HSE06 hybrid DFT predicts that Sr substituting for La (SrLa) (site 1 of 2) in rhombohedral CaLa2Ir (space group R3m) (1 of 14 replaced) has a substitution energy E_sub of 0.72 eV.

HSEsol gives a (110)-oriented surface of tetragonal VIr2Zn (space group P4/mmm) (film thickness 3.9 Å) (remark: doubtful: it includes the strain energy of another functional's geometry) a surface formation energy of 2.82 J/m².

r2SCAN meta-GGA predicts that cubic Mo6CuPt (space group Pm-3) has an elastic Debye temperature θ_D of 409.1 K.

HSE06+D3(BJ) gives an isolated sheet of monoclinic Sb2Se3 (space group P21/c) (2L) a VBM depth below vacuum of 5.65 eV. Measurements on Sb2Se3 (orthorhombic, Pbnm setting, Pnma) find an ionisation energy of 5.13 eV ((100) face, XPS valence band edge and secondary electron cut-off).

HSE12s+SOC predicts that the (100) surface of PtAg3 (space group I4/mmm) (4.0 Å film) has a computed band gap E_g of 0.00 eV.

PBEsol+DMFT gives rhombohedral Ca2Ir3Rh (space group R-3m) a largest local d moment surviving at long times in the paramagnet of 0.081 Bohr magnetons, a largest instantaneous d-shell magnetic moment of 1.169 Bohr magnetons and a quasiparticle mass enhancement of 1.037.

HSE06 hybrid DFT predicts that Mg substituting for Al (Mg_Al) (site 1 of 2) in D022 VAl3 (1 of 27 replaced) has a density of states N(E) averaged over approximately E_F ± 0.4 eV of 0.253 states/eV per atom.

HSE06 hybrid DFT predicts that a (10-10)-oriented film of Ag5Al (~9 Å thick ({11-20} of the parent hexagonal lattice), outermost Ag replaced by Cu) has a vacuum work function of 4.37 eV.

r2SCAN+rVV10 gives a (10-10)-oriented surface of hexagonal MgSc2N (space group P63/mmc) (film thickness 13.9 Å) a density of states N(E) averaged over approximately E_F ± 0.2 eV of 0.876 states/eV per atom.

HSE06 hybrid DFT gives a (111)-oriented surface of cubic Ti6Sn2O (space group Fm-3m) (film thickness 14.3 Å) a density of states N(E) averaged over approximately E_F ± 0.2 eV of 0.673 states/eV per atom.

GGA-PBEsol gives Pt substituting for vanadium (Pt_V) in tetragonal MgV2O4 (space group I41/amd) (1 of 8 replaced) (remark: doubtful: the cell isn't fully relaxed) a density of states N(E) averaged over approximately E_F ± 0.4 eV of 0.583 states/eV per atom, a spin polarisation near the Fermi level of -3.64 %, a total spin moment per cell of 1.441 Bohr magnetons and a highest spin magnetic moment among all atomic sites of 1.552 Bohr magnetons.

r2SCAN+D3(BJ)-ATM predicts that a neutral vacant Pd site (VPd) in orthorhombic TaRuPtPd (space group Pmmm) (simulation box of 32 atoms) has a density of states N(E) averaged over approximately E_F ± 0.4 eV of 0.579 states/eV per atom.

DD-RSH-CAM predicts that Rh substituting for Co (RhCo) in cubic ThCoSb (space group F-43m) (1 of 8 replaced) has a computed largest spacing between adjacent energy levels near the Fermi level of 0.774 eV and a computed energy gap between occupied and unoccupied states of 0.774 eV.

PET-MAD-S 1.6 (machine-learned potential) gives a (100)-oriented surface of tetragonal Fr2AsOF5 (space group I4mm) (film thickness 6.4 Å) a surface formation energy of 0.20 J/m².

HSE06 hybrid DFT gives monoclinic Ca3Ag2F8 (space group P2/m) a cell parameter a of 6.853 Å, a lattice parameter b of 3.660 Å, a lattice parameter c of 9.685 Å, a calculated density of 3.337 g/cm3, a mean distance to the closest neighbouring atom of 2.272 Å and a cell angle beta (conventional cell) of 88.74 degrees.

HSE06 hybrid DFT gives a (110)-oriented surface of cubic YB6 (space group Pm-3m) (film thickness 14.4 Å) a density of states N(E) averaged over approximately E_F ± 0.2 eV of 0.141 states/eV per atom.

r2SCAN+D3(BJ) predicts that an isolated sheet of rhombohedral ordered NiTe0.5Se1.5 (space group R-3m) (2L) has a density of states N(E) averaged over approximately E_F ± 0.2 eV of 0.444 states/eV per atom.

HSE06 hybrid DFT predicts that a (11-20)-oriented surface of hexagonal Ir3Co (space group P-6m2) (film thickness 6.7 Å) has a density of states N(E) averaged over approximately E_F ± 0.2 eV of 0.543 states/eV per atom, a spin polarisation near the Fermi level of -2.33 % and a highest spin magnetic moment among all atomic sites of 2.304 Bohr magnetons.

HSE06 hybrid DFT gives NaClF2 (space group R-3m) a computed band gap E_g of 4.31 eV.

MS-B86bl gives Zr substituting for Ca in CaSnO3 (space group R-3) (1 in 8) a computed largest spacing between adjacent energy levels near the Fermi level of 2.183 eV and a computed energy gap between occupied and unoccupied states of 1.508 eV. As measured, undoped CaSnO3 (R-3) has a band gap of 4.4 eV (powder, optical absorption).

HSE06 hybrid DFT predicts that Se substituting for Te (SeTe) in cubic Au3NbTe4 (space group P-43m) (1 of 16 replaced) has a computed largest spacing between adjacent energy levels near the Fermi level of 1.567 eV and a computed energy gap between occupied and unoccupied states of 1.567 eV.

GGA-PBEsol gives triclinic Ge6Si9Sb (space group P1) (dopants close together) a computed energy gap between occupied and unoccupied states of 0.000 eV.

MACE-MPA-0 (machine-learned potential) predicts that monoclinic Ge2BiSb3Te8 (space group Pm) (remark: doubtful: it includes the strain energy of another functional's geometry) has an E_mix (ref. GeBi2Te4 and GeSb2Te4, both R-3m) of 1.517 meV/atom.

r2SCAN meta-GGA predicts that orthorhombic K3NbO2Se2 (space group Fmm2) has an elastic Debye temperature θ_D of 187.8 K.

HSE12 predicts that a (11-20)-oriented surface of hexagonal FrLuS2 (space group P63/mmc) (film thickness 6.0 Å) (remark: doubtful: it includes the strain energy of another functional's geometry) has a surface formation energy of 0.56 J/m².

GGA-PBEsol predicts that the (11-20) surface of SrIn2SnO6 (space group R-3) (11.1 Å film) has an EA of 4.67 eV.

GGA-PBEsol predicts that tetragonal LaRh4In6 (space group I-42m) has a volume of 21.2 Å³ per atom.

r2SCAN+D3(BJ) predicts that the (11-20) surface of Au2CuSn3 (space group P6322) (11.1 Å film) has a surface formation energy of 0.94 J/m².

GAM predicts that a neutral vacant Ge site (VGe) (next to 5 Ge and 5 Mo) in monoclinic ordered MoSi0.5Ge1.5 (space group Cm) (simulation box of 36 atoms) has a density of states N(E) averaged over approximately E_F ± 0.4 eV of 0.378 states/eV per atom.

HSE06+D3(BJ) gives Br substituting for Se (Br_Se) in tetragonal V2Se (space group P4/nmm) (1 of 8 replaced) a density of states N(E) averaged over approximately E_F ± 0.4 eV of 0.569 states/eV per atom.

HSE06 hybrid DFT predicts that a (001)-oriented surface of orthorhombic RbAu2PSe4 (space group I222) (film thickness 13.1 Å) has a VBM depth below vacuum of 5.85 eV.

GGA-PBEsol predicts that a (001)-oriented surface of tetragonal ScFe4P2 (space group P42/mnm) (film thickness 5.3 Å) has a density of states N(E) averaged over approximately E_F ± 0.2 eV of 1.027 states/eV per atom, a spin polarisation near the Fermi level of -21.63 % and a highest spin magnetic moment among all atomic sites of 2.024 Bohr magnetons.